| crystal | symmetry | system | method | remark | calculated smallest direct gap [eV] | measured |
|---|---|---|---|---|---|---|
| ZnCd4Se2Te3 | Imm2, orthorhombic | - | BEEF-vdW | - | 0.421 | - |
| AlInN2 | P-4m2, tetragonal | at 1.5 GPa | PBEsol+D3 | - | 1.321 | Al0.5In0.5N (alloy, wurtzite, P63mc): optical gap 2.56 eV (film, sputtered on sapphire, degenerate n-type 10^20-10^21 cm-3, Burstein-Moss shifted) |
| NiCo2Si3P6 | C2, monoclinic | - | HSE06 | doubtful | 0.560 | - |
| LaCa4B3O10 | Cm, monoclinic | at 2.5 GPa | GW (G₀W₀@HSE06) | - | 7.038 | - |
| Ti2BaCaO6 | Amm2, orthorhombic | - | LDA | - | 2.490 | - |
| Co2GeS4 | I-42m | - | PBEsol | doubtful: the gap is so narrow that the bands may be crossed or inverted | 0.015 | - |
| HfMgN2 | I4_1/amd, tetragonal | +2.4% uniaxial strain along [100] | SCAN0 | - | 2.670 | - |
| SnCdCu2Se3Te | Cm, monoclinic | -1% biaxial strain in the (010) plane | r²SCAN0 | - | 1.436 | - |
| K2SeI4 | I4/mmm, tetragonal | - | WC | - | 1.457 | - |
| Bi2SrBaS5 | Cm, monoclinic | - | DD-r²SCANH | - | 2.254 | - |
| Ag2HgGeS2Te2 | C2 | -4.5% uniaxial strain along [010] | HSE06 | - | 0.737 | - |
| SrTe | P6_3/mmc, hexagonal | at 3 GPa | HSE06 | - | 2.722 | SrTe (Fm-3m) at ambient pressure: smallest direct gap 3.6 eV (optical spectroscopy) |
| zinc-blende CdS | F-43m | +1.6% uniaxial strain along [111] | DD-r²SCANH | - | 2.562 | unstrained CdS (sphalerite, F-43m): band gap 2.42 eV (298 K) |
| chalcopyrite MgSiAs2 | - | +1.8% shear strain between [001] and [100] | LDA | - | 1.165 | unstrained MgSiAs2 (I-42d): optical gap 1.83 eV (at an unstated temperature) |
| Li2RbPBr6 | R-3, rhombohedral | - | PBE0 | - | 4.401 | - |
| Ga4N3P | Cm, monoclinic | on the lattice of Al4N3P | M06 | - | 1.360 | - |